Calculated properties

At the HSE06@PBE level, MgZnO2 (P3m1) (-4.5% biaxial strain in the (0001) plane) shows a computed minimum direct energy gap of 3.593 eV. When MgZnO2 (alloy, P63mc) is measured, the band gap is 4.5 eV (film).

At the r2SCAN level, Mg₄SSeTe₂ (P-42m, no. 111) shows a computed minimum direct energy gap of 2.399 eV.